Calculated properties

HSE run on ScCuBaS₃ (space group Cmcm) finished: calculated E_gap = 1.81 eV [experiment: band gap = 2.06 eV (powder, diffuse reflection spectroscopy)]